Task: estimate the vdW-DF-cx result for ordered Si<sub>0.5</sub>Ge<sub>0.5</sub>O<sub>2</sub> (space group I-4) (periodic 1/1 multilayer).
Answer: calculated bandgap 4.86 eV

Task: estimate the AM05 result for Ga<sub>3</sub>In<sub>2</sub>P<sub>3</sub>Se<sub>3</sub> (space group Pmm2).
Answer: calculated bandgap 0.41 eV

Q: What does HSE give for SnAg<sub>2</sub>BeTe<sub>3</sub>Se (space group P1)?
A: The calculated bandgap is 1.22 eV.

Task: estimate the PBEsol0 result for AlBNP (space group Pmc21).
Answer: calculated bandgap 2.25 eV

Q: What does DFT-LDA give for Zn<sub>7</sub>CdSe<sub>2</sub>Te<sub>6</sub> (space group Pmm2) (+0.8% biaxial strain parallel to (010))?
A: The calculated bandgap is 0.66 eV.

Q: What does BEEF-vdW give for Sn<sub>8</sub>Co<sub>3</sub>Fe (space group P422)?
A: The calculated bandgap is 0.00 eV.

Task: estimate the r²SCAN result for hexagonal VSi<sub>2</sub> (+1.5% shear deformation between [11-20] and [1-100]).
Answer: calculated bandgap 0.00 eV
Experiment gives unstrained VSi2 (P6222) a band gap of 0 eV (a metal, no gap).

Task: estimate the HSE result for Mg2TaO3 (space group C2/m).
Answer: calculated bandgap 0.00 eV

Task: estimate the HSE12 result for PdRh<sub>2</sub>LaB (space group P4/mmm).
Answer: calculated bandgap 0.00 eV

Task: estimate the HSE result for Ga4P3Sb (space group P-43m).
Answer: calculated bandgap 1.10 eV

Task: estimate the vdW-DF-cx result for ordered Sc<sub>0.75</sub>Al<sub>0.25</sub>N (space group R-3m) (+2% biaxial strain parallel to (0001)).
Answer: calculated bandgap 0.15 eV

Task: estimate the TASK result for marcasite FeS<sub>2</sub> (space group Pnnm) (at 8 gigapascals).
Answer: calculated bandgap 1.38 eV

Task: estimate the HSE result for MgPt<sub>3</sub>O<sub>6</sub> (space group Cmmm).
Answer: calculated bandgap 1.29 eV

Q: What does LDA (VWN) give for Sn<sub>2</sub>Co (space group I4/mcm) (under uniaxial strain of +2.4% in the [100] direction, other dimensions fixed)?
A: The calculated bandgap is 0.00 eV.

Q: What does RS-DDH give for RbIO3 (space group R3m) (on the lattice of KIO3)?
A: The calculated bandgap is 4.57 eV.
When unstrained RbIO3 (R3m) is measured, the band gap is 4.0 eV (powder).

Q: What does optB88-vdW give for TaNiCo4 (space group F-43m)?
A: The calculated bandgap is 0.00 eV.

Q: What does rev-vdW-DF2 give for SnS<sub>2</sub> (space group R-3m) (-1.6% biaxial strain parallel to (0001))?
A: The calculated bandgap is 1.08 eV.
In experiments on unstrained SnS2 (P-3m1), the band gap is 2.2 eV (298 K, direct).

Q: What does MS-PBEl give for chalcopyrite GaCuS<sub>2</sub> (-0.75% biaxial strain parallel to (001))?
A: The calculated bandgap is 1.04 eV.
Experimentally, unstrained GaCuS2 (I-42d) has a band gap of 2.5 eV (77 K, direct, A transition, E parallel c, wavelength derivative reflectivity).

Task: estimate the OFR2 result for Zr<sub>3</sub>Sb<sub>2</sub> (space group R-3m).
Answer: calculated bandgap 0.00 eV
Experimentally, Zr3Sb2 (phase not stated) has a band gap of 0 eV (a metal, no gap).

Q: What does HSE give for zinc-blende CaO?
A: The calculated bandgap is 4.74 eV.
Experimentally, CaO (Fm-3m) has a band gap of 7.03 eV.

Q: What does DD-RSH-CAM give for VInO<sub>4</sub> (space group Cmcm)?
A: The calculated bandgap is 6.38 eV.

Task: estimate the GGA-PBEsol result for AlAg<sub>2</sub>La<sub>2</sub> (space group Immm) (using the Ca<sub>2</sub>Ag<sub>2</sub>Al cell parameters).
Answer: calculated bandgap 0.00 eV

Task: estimate the HLE17 result for BaMg2P2 (space group I4/mmm).
Answer: calculated bandgap 1.40 eV

Task: estimate the HSE06+D3(BJ) result for VMgBr<sub>4</sub> (space group P2/m).
Answer: calculated bandgap 3.91 eV